hcp Ag (hexagonal close-packed starting structure) was studied in optB86b-vdW (remark: doubtful), where its mean Fermi velocity equals 12.66 10⁵ m/s and its energy relative to the fcc structure equals 1.12 meV/atom.
Within PBEsol, ZrNb<sub>2</sub>C in P6<sub>3</sub>/mmc (with the lattice vectors of TiNb<sub>2</sub>C) is found to have a density of states within about 0.2 eV of the Fermi level of 0.874 states/eV per atom.
Within LDA, Ti2MoCN2 in P3m1 is found to have a theoretical band gap of 0.0 eV.
Experiment gives LaCu5 (P6/mmm) a = 5.169 Å (CaCu5 type). CaCu5-type LaCu<sub>5</sub> in P6/mmm was studied in PBEsol, where its density equals 8.338 g/cm³, its mean distance to the nearest neighbour equals 2.575 Å, its lattice constant a equals 5.093 Å, its lattice constant c equals 4.048 Å and its mean distance from the Cu site to its first shell of neighbours equals 2.517 Å.
Nb2MoCN2 in P-6m2 was studied in PBEsol, where its density of states within about 0.2 eV of the Fermi level equals 0.309 states/eV per atom, its shear modulus (Hill average) equals 200.9 GPa, its Young's modulus (Hill average) equals 501.8 GPa, its elastic constant C11 equals 571.1 GPa, its elastic constant C12 equals 230.2 GPa and its elastic constant C13 equals 162.6 GPa.
When ZrC (Fm-3m) at ambient pressure is measured, the volume is 12.98 Å³/atom (298 K, diffraction). Within PBEsol, rock-salt ZrC in Fm-3m (under an applied pressure of 12 GPa) is found to have a volume of 12 Å³ per atom.
Measurements on SnO2 (P42/mnm) find a C33 of 449.6 GPa (cassiterite (rutile structure), 298 K), a C44 of 103.1 GPa (cassiterite (rutile structure), 298 K) and a Poisson's ratio of 0.29 (298 K). Within PBEsol, tetragonal rutile SnO<sub>2</sub> is found to have an elastic constant C33 of 402.0 GPa, an elastic constant C44 of 88.24 GPa and a Poisson's ratio (Hill average) of 0.301.
When ZrB2 (P6/mmm) is measured, the volume is 10.18 Å³/atom (diffraction). Within r²SCAN, AlB2-type ZrB2 in P6/mmm is found to have a volume of 10 Å³ per atom.
Within r²SCAN, alpha-Pt<sub>2</sub>Si is found to have a resistivity times mean free path, ρλ (in the basal plane) of 17.29 10⁻¹⁶ Ω m² and a resistivity times mean free path, ρλ (along c) of 6.380 10⁻¹⁶ Ω m².
As measured, unstrained Mg2Si (Fm-3m) has a bulk modulus of 55 GPa. Mg<sub>2</sub>Si in Fm-3m (uniaxial strain ε = -3% along [001]) was studied in PBEsol, where its bulk modulus equals 61 GPa.
In the lab, unstrained KMgH3 (Pm-3m) shows a volume of 13.04 Å³/atom (diffraction). Within PBEsol, perovskite KMgH<sub>3</sub> (uniaxial strain ε = -1.5% along [111]) is found to have a volume of 12 Å³ per atom.
NaInO2 in R-3m (+3.6% biaxial strain in the (0001) plane) was studied in PBEsol, where its strain normal to the (0001) plane equals -2.272 %.
ScInGaN<sub>3</sub> in P3m1 (+1.5% biaxial strain parallel to (0001)) was studied in PET-MAD-S 1.6+D3(BJ) (machine-learned potential), where its volume equals 11 Å³ per atom.
In experiments on Mg3Sb2 (P-3m1) at ambient pressure, the longitudinal speed of sound is 3.794 km/s (polycrystal, resonant ultrasound spectroscopy), the transverse speed of sound is 1.98 km/s and the Debye temperature is 241 K (single crystal, calorimetric, T^3 term of low-temperature heat capacity). Within PBEsol, alpha-Mg<sub>3</sub>Sb<sub>2</sub> (under an applied pressure of 3 GPa) is found to have an elastic constant C44 of 23.25 GPa, a Poisson's ratio (Hill average) of 0.328, a longitudinal speed of sound in a polycrystal of 4.498 km/s, a transverse speed of sound in a polycrystal of 2.277 km/s and an elastic Debye temperature of 262.2 K.
β-NaN<sub>3</sub> (+1.6% biaxial strain parallel to (0001)) was studied in r²SCAN, where its strain normal to the (0001) plane equals -0.681 %.
KMgSb in P4/nmm was studied in PET-OMAD-S (machine-learned potential), where its shear modulus (Hill average) equals 14.50 GPa, its Young's modulus (Hill average) equals 35.96 GPa, its elastic constant C11 equals 50.96 GPa, its elastic constant C12 equals 9.32 GPa, its elastic constant C13 equals 13.26 GPa and its elastic constant C33 equals 35.38 GPa.
Na3As-type Li<sub>3</sub>P (+1% biaxial strain parallel to (11-20)) was studied in PBE, where its theoretical smallest direct gap equals 2.100 eV.
Experiment gives InTe (Fm-3m) a volume of 29.22 Å³/atom (diffraction). NaCl-type InTe was studied in PET-OMAD-S (machine-learned potential), where its volume equals 29 Å³ per atom.
AlBNAs in R3m (-3% axial strain along [0001] at fixed cross-section) was studied in SCAN, where its energy relative to the unstrained cell equals 13.93 meV/atom and its uniaxial stress, positive in tension equals -12.15 GPa.
Within PBEsol, TiSe2 in I41/amd is found to have a bulk modulus of 51 GPa.
ordered Sc<sub>0.5</sub>Al<sub>0.5</sub>N in P4/mmm (uniaxial strain ε = -0.5% along [110]) was studied in LDA, where its mean electron mass equals 0.19 electron masses.
Experimentally, AlN (P63mc) at ambient pressure has a band gap of 6.28 eV. wurtzite AlN in P6<sub>3</sub>mc (under an applied pressure of 3 GPa) was studied in PBEsol, where its theoretical band gap equals 4.2 eV.
Experiment gives C (cubic, Fd-3m) at ambient pressure a longitudinal speed of sound of 18.2 km/s. Experiment gives C (diamond, Fd-3m) at ambient pressure a Poisson's ratio of 0.07 (indenter), a transverse speed of sound of 12.3 km/s (derived from measured elastic constants) and a Debye temperature of 2240 K (from elastic constants). Within PBE, C in Fd-3m (at 4 GPa) is found to have a Poisson's ratio (Hill average) of 0.076, a longitudinal speed of sound in a polycrystal of 18.06 km/s, a transverse speed of sound in a polycrystal of 12.23 km/s and an elastic Debye temperature of 2231 K.
Within PET-OMAD-S (machine-learned potential), K8TeSe3 in Pm-3m is found to have a shear modulus (Hill average) of 7.99 GPa, a Young's modulus (Hill average) of 20.64 GPa, a highest zone-centre vibration of the computed cell of 152.0 cm⁻¹, an energy of mixing from K2Te and K2Se in the Fm-3m structure of 5.384 meV/atom, a Poisson's ratio (Hill average) of 0.291 and a longitudinal speed of sound in a polycrystal of 3.339 km/s.